Simulation summary

| compound | space group | functional | remark | ΔH$_f$ [eV/atom] | experimental value |
|---|---|---|---|---|---|
| monoclinic Ba$_4$OP | P2/m | HSE06 hybrid DFT | doubtful: it includes the strain energy of another functional's geometry | -1.2 | - |
| trigonal Al$_2$PdPt$_3$Y$_2$ | P3m1 | rev-vdW-DF2 | doubtful: it includes the strain energy of another functional's geometry | -1.1 | - |
| monoclinic ordered GeS$_{0.5}$Se$_{1.5}$ | C2/m | DFT-LDA | doubtful: it includes the strain energy of another functional's geometry | -0.2 | - |
| Ca2AuAl7 | P-4m2 | AM05 | doubtful: it includes the strain energy of another functional's geometry | -0.3 | - |
| trigonal Mo$_2$N$_4$RuTi | P-3m1 | HSE06 hybrid DFT | - | -0.4 | - |
| monoclinic aluminum vanadate | P2/c | BLYP | - | -2.9 | - |
| orthorhombic Pb$_2$SSe$_2$Sn$_2$Te | Pmm2 | PET-OMat-S (machine-learned potential) | - | -0.4 | - |
| orthorhombic Al$_2$MgSrZn | Imm2 | SevenNet-l3i5 (machine-learned potential) | - | -0.2 | - |
| orthorhombic AsBeGeP | I2$_1$2$_1$2$_1$ | DFT (PBEsol) | - | -0.2 | - |
| tetragonal CHf$_2$N$_3$V$_2$ | P4/mmm | r2SCAN-L | doubtful | -1.3 | - |
| K5H4Cl | Immm | PET-MAD-S 1.6+D3(BJ) (machine-learned potential) | - | -0.7 | - |
| tetragonal Pt$_3$V$_2$Zn | P4/mmm | PBEsol+SOC | doubtful: it includes the strain energy of another functional's geometry | -0.6 | - |
| rhombohedral Cd$_2$Mg$_2$SeTe$_3$ | R3m | HSE06 hybrid DFT | - | -0.9 | - |
| monoclinic red lead | P2$_1$/c | rVV10 | - | -1.1 | Pb3O4 (P42/mbc): formation enthalpy -718.6 kJ/mol (298 K, Kubaschewski thermochemical tables) |
| monoclinic As$_2$O$_2$Sr$_2$Te$_3$ | C2/m | DFT (PBEsol) | - | -1.3 | - |
| cubic NO$_3$Sc$_4$ | Pm-3m | r2SCAN meta-GGA | - | -3.0 | - |
| TaTiSn2C4 | P3m1 | DFT (PBEsol) | - | 0.4 | - |
| tetragonal HfTiZn | P4/nmm | r2SCAN meta-GGA | - | -0.2 | - |
| V2MoMn | F-43m | MACE-MPA-0 (machine-learned potential) | - | -0.1 | - |
| trigonal ordered TiSi$_{0.5}$Ge$_{1.5}$ | P3m1 | r2SCAN meta-GGA | - | 0.3 | - |
| orthorhombic AuMg$_3$Zn$_2$ | Amm2 | vdW-DF3-opt2 | - | -0.2 | - |
| Ti2Ni2InSb | I-42d | r2SCAN meta-GGA | - | -0.6 | - |
| trigonal CdS$_3$TeZn$_3$ | P3m1 | r2SCAN+D4 | - | -0.8 | - |
| rhombohedral CaLaNb$_2$O$_6$ | R32 | WC | doubtful: it includes the strain energy of another functional's geometry | -2.9 | - |